Computed values

Within DFT (LDA), CsIn2 [Imma] is found to have a volume of 33.3 Å³/atom.
Within DFT-PBEsol, LaAg2Al2 [I4/mmm] is found to have a volume of 20.9 Å³/atom.
Ag4PtNb [F-43m, cubic] was studied in DFT-r2SCAN, where its volume equals 17.1 Å³/atom.
PbHgS2 [P-4m2, tetragonal] was studied in DFT-PBEsol, where its volume equals 29.8 Å³/atom.
GaMg2Si [C2, monoclinic] was studied in DFT-HSE06, where its volume equals 19.4 Å³/atom.
Within MACE-MPA-0 (machine-learned potential), YMgNO [Pmc2_1, orthorhombic] is found to have a volume of 14.5 Å³/atom.
Ba3Sb2O8 [R-3m] (+1.2% biaxial strain in the (0001) plane) was studied in PET-OMat-S (machine-learned potential), where its volume equals 18.6 Å³/atom.
Sc2PbSnO6 [R-3] was studied in DFT-r2SCAN, where its volume equals 14.1 Å³/atom.
Within MACE-MPA-0 (machine-learned potential), SnPd2Ba [R-3m, rhombohedral] is found to have a volume of 26.8 Å³/atom.
YLa2Mg [P4mm, tetragonal] was studied in SOGGA, where its volume equals 30.4 Å³/atom.
AlGa2In2Sb5 [R3m, rhombohedral] was studied in DFT (LDA), where its volume equals 30.3 Å³/atom.
Within DFT-HSE06, AuCaSi3 [I4mm, tetragonal] is found to have a volume of 18.5 Å³/atom.
Within HISS+SOC, tungsten mononitride [P6_3mc, hexagonal] is found to have a volume of 9.9 Å³/atom. In experiments on WN (P-6m2), the volume is 10.23 Å³/atom (diffraction).
Within DFT-PBEsol, GaBNSb [P3m1, trigonal] (under biaxial strain of +3.6% in the (0001) plane) is found to have a volume of 15.9 Å³/atom.
zinc blende ZnS [F-43m, cubic] (-2% [001] uniaxial strain) was studied in PBEsol+D3(BJ), where its volume equals 18.6 Å³/atom. In experiments on unstrained ZnS (F-43m), the volume is 19.84 Å³/atom (diffraction).
Within r2SCAN+rVV10, vanadium pentasulfide [P2_1/m, monoclinic] (under biaxial strain of +0.5% in the (001) plane) is found to have a volume of 20.3 Å³/atom.